Simulation summary

Cd2GeSiAs4 (I-4), at 1.5 GPa by r2SCAN meta-GGA (remark: without LO-TO splitting) => highest zone-center phonon frequency 387 cm⁻¹
SnTiZn2O6 (R3), on the lattice of Zn2TiGeO6 by PBE0+SOC (remark: without LO-TO splitting) => highest zone-center phonon frequency 840 cm⁻¹
PdRhO2 delafossite, -2% uniaxial strain along [11-20] by PET-OMat-S (machine-learned potential) (remark: without LO-TO splitting) => highest zone-center phonon frequency 639 cm⁻¹ [expt.: unstrained PdRhO2 (delafossite, R-3m): highest zone-centre phonon 664 cm⁻¹ (A1g, highest of Raman-active modes only, Raman scattering)]
ZrTi2Pt3Si3 (P3m1) by r2SCAN meta-GGA (remark: without LO-TO splitting) => highest zone-center phonon frequency 335 cm⁻¹
GeBiTe3 (R-3), on the lattice of SiBiTe3 by PET-OMat-S+D3(BJ) (machine-learned potential) (remark: without LO-TO splitting) => highest zone-center phonon frequency 276 cm⁻¹
FrPdH (Cmcm) by BEEF-vdW (remark: without LO-TO splitting) => highest zone-center phonon frequency 1405 cm⁻¹
ZrGeO4 (Cmmm) by GAM (remark: without LO-TO splitting) => highest zone-center phonon frequency 740 cm⁻¹ [expt.: ZrGeO4 (I41/a): highest zone-centre phonon 802 cm⁻¹ (powder, Raman spectroscopy)]
GaBrI2 (C2/m), at 1.5 GPa by r²SCAN+D3(BJ) (remark: without LO-TO splitting) => highest zone-center phonon frequency 286 cm⁻¹
Ga5PAs3Sb (Imm2) by r2SCAN meta-GGA (remark: without LO-TO splitting) => highest zone-center phonon frequency 347 cm⁻¹
SnCu2S3 (Cc) by DFT (PBEsol) (remark: without LO-TO splitting) => highest zone-center phonon frequency 347 cm⁻¹
GaYH6 (R-3m), +1% biaxial strain in the (0001) plane by PET-OMAD-S (machine-learned potential) (remark: without LO-TO splitting) => highest zone-center phonon frequency 1531 cm⁻¹
RbGeH3 (R3m) by PET-OMAD-S (machine-learned potential) (remark: without LO-TO splitting) => highest zone-center phonon frequency 1670 cm⁻¹
ordered MgP0.5As1.5 (Cmc21) by r2SCAN meta-GGA (remark: without LO-TO splitting) => highest zone-center phonon frequency 400 cm⁻¹
CGeSi4 (Imm2) by PET-OMAD-S (machine-learned potential) (remark: without LO-TO splitting) => highest zone-center phonon frequency 586 cm⁻¹
HgZn3STe3 (P3m1), +0.8% biaxial strain in the (10-10) plane by DFT (PBEsol) (remark: without LO-TO splitting) => highest zone-center phonon frequency 298 cm⁻¹
Al2CO (I-42d) by DFT (PBEsol) (remark: without LO-TO splitting) => highest zone-center phonon frequency 802 cm⁻¹
AcSCl (F-43m), -0.5% biaxial strain in the (111) plane by HSE06 hybrid DFT (remark: without LO-TO splitting) => highest zone-center phonon frequency 222 cm⁻¹
YKTe2 (R3m) by r2SCAN meta-GGA (remark: without LO-TO splitting) => highest zone-center phonon frequency 187 cm⁻¹
IrKSe2 (R3m) by PET-OMat-S (machine-learned potential) (remark: without LO-TO splitting) => highest zone-center phonon frequency 210 cm⁻¹
rhombohedral BiFeO3 (R3c), +2% biaxial strain in the (10-10) plane, other dimensions held by DFT (PBEsol) (remark: without LO-TO splitting) => highest zone-center phonon frequency 543 cm⁻¹ [expt.: unstrained BiFeO3 (R3c): highest zone-centre phonon 598.84 cm⁻¹ (E mode, highest Raman-active mode)]
RhPtW (P4/nmm), on the lattice of WPtCu by r2SCAN meta-GGA (remark: without LO-TO splitting) => highest zone-center phonon frequency 270 cm⁻¹
Hf2WN3 (Immm) by DFT (PBEsol) (remark: without LO-TO splitting) => highest zone-center phonon frequency 560 cm⁻¹
HgZn2CdSSe3 (Cm), -0.75% biaxial strain in the (001) plane by HSE06 hybrid DFT (remark: without LO-TO splitting) => highest zone-center phonon frequency 272 cm⁻¹
ZrPtS2Se2 (P3m1) by rVV10 (remark: without LO-TO splitting) => highest zone-center phonon frequency 307 cm⁻¹